Computed values

Q: What does DFT-PBE give for ReW (P3m1, No. 156) (pressurized to 16 GPa)?
A: The density of states within about 0.2 eV of the Fermi energy is 0.883 states/eV per atom and the H − H(CsCl-type) is 143.5 meV/atom.

Q: What does DFT-r2SCAN give for a sheet of Bi$_{2}$SnTe$_{4}$?
A: The ionisation energy is 5.3 eV.

Task: estimate the EAM (force field) result for Fe$_{2}$Ni$_{4}$PdPt (Pmmm, No. 47).
Answer: minimum optical phonon frequency ω$_{min}$ at the Γ point (imaginary modes negative) 100.5 1/cm

Q: What does DFT-PBE give for GeO$_{6}$Si$_{2}$ (C2, No. 5) (+1.5% (010) biaxial strain, out-of-plane dimension fixed) (remark: doubtful)?
A: The distance from oxygen to the furthest atom in its first coordination sphere is 1.771 Å.

Q: What does PBE+D3(BJ) give for AlBNAs (P-6m2)?
A: The minimum optical phonon frequency ω$_{min}$ at the Γ point (imaginary modes negative) is -69.06 1/cm.

In experiments on NaOH (P21/m) at ambient pressure, the volume is 10.98 Å³/atom (diffraction).
Q: What does SevenNet-0 (machine-learned potential) give for α-sodium hydroxide (Cmcm, No. 63) (pressurized to 6 GPa)?
A: The average volume per atom is 9 A^3/atom.

Q: What does DFT-PBE give for Hg2ZnTe3 (Imm2)?
A: The formation energy per atom is -0.3 eV/atom.

Q: What does DFT-PBE give for Be12Ni (I4/mmm) (remark: doubtful: the average over energy may be far from the value at the Fermi level itself, and can even change the other way)?
A: The density of states within about 0.4 eV of the Fermi energy is 0.180 states/eV per atom.